DFT results

Crystal & Symmetry & System & observed & Functional & Remark & Result \\
\hline
Mg2SiGeO6 & Cm & - & - & rigid-ion Morse (force field) & - & isotropic shear modulus μ (Hill approximation) 71.17 GPa; Young's modulus (Voigt–Reuss–Hill average) 181.2 GPa; frequency of the highest optical mode at Γ in the computed cell 917.2 cm^-1; mixing energy relative to MgGeO₃ and MgSiO₃ in the C2/m structure 11.23 meV/atom; isotropic Poisson ratio (VRH) 0.273; longitudinal sound velocity v_l (polycrystalline) 7.726 km s⁻¹ \\
Ti₃TaSi₄ & Pmmm & neutral vacant Si site (site 1 of 2), 32-atom simulation cell & - & GGA-PBE & - & density of states within about 0.4 eV of the Fermi energy 0.645 states/eV per atom \\
GaInS₂ & P6₃mc & free-standing 2D crystal, 1 ML & - & PBE+D3(BJ) & doubtful & electron affinity χ 4.54 eV \\
Cr₂F₃Cl₃ & - & free-standing 2D crystal & - & PBE+U & doubtful & IP 7.55 eV \\
ZrTiO4 & Pmn21 & (100) surface, 7.8 Å film & - & PW91 & doubtful: it includes the strain energy of another functional's geometry & surface energy per unit area 0.42 J/m2 \\
MoSiC₂ & P6₃mc & neutral vacant Si site, 32-atom simulation cell & - & GGA-PBEsol & - & density of states within about 0.4 eV of the Fermi energy 0.403 states/eV per atom \\
Heusler Ni₂MnSb & - & - & saturation moment per atom 0.925 μB (low-temperature magnetization) & RPBE & - & net magnetic moment μ 1.06 μB/atom \\
Hf3ZrSe8 & C2/m & sheet, 2 layers & - & optB88-vdW & - & calculated bandgap energy 0.62 eV \\
Cu2Sb-type Fe₂As & - & - & - & GGA-PBEsol & doubtful: it includes the strain energy of another functional's geometry & enthalpy of formation -0.11 eV atom⁻¹ \\
Pb6S5Se & C2/m & - & - & PET-OMat-S (machine-learned potential) & - & volume per atom 27.6 Å³/atom \\
AlGaNP & Pmm2 & substitutional Sn on the Ga site, substitution level 1/8 & - & GGA-PBEsol & doubtful: it includes the strain energy of another functional's geometry & substitution energy 1.02 eV \\
Al₂GaInN₄ & P4̄2m & - & - & GGA-PBE & - & calculated width of the largest electronic gap close to E_F 1.770 eV; calculated ε(lowest unoccupied) − ε(highest occupied) 1.770 eV \\
β-SiC & - & (110) surface, 18.6-Å-thick slab passivated with hydrogen & - & HSE & - & IP 5.69 eV \\
Ga₄As₃Bi & Pmm2 & substitutional Si on the As site (site 1 of 2), Si doping level: 16.7% & - & GGA-PBEsol & - & lattice parameter along the a axis 4.020 Å; unit cell dimension b 8.233 Å; unit cell dimension c 5.909 Å; ΔV/V (per-atom volumes) -1.010 % \\
GeSb₂Se₄ & R3m & neutral vacant Ge site, 28-atom simulation cell & - & GGA-PBEsol & - & calculated width of the largest electronic gap close to E_F 0.235 eV; calculated ε(lowest unoccupied) − ε(highest occupied) 0.000 eV \\
WSeS & P6̄m2 & neutral vacant Se site (site 2 of 2), 36-atom simulation cell & WSeS (P3m1): optical gap 1.89 eV (film, 1 layer, 4 K, reflectance contrast and photoluminescence) & PBE+D3(BJ) & - & calculated width of the largest electronic gap close to E_F 0.295 eV; calculated ε(lowest unoccupied) − ε(highest occupied) 0.295 eV \\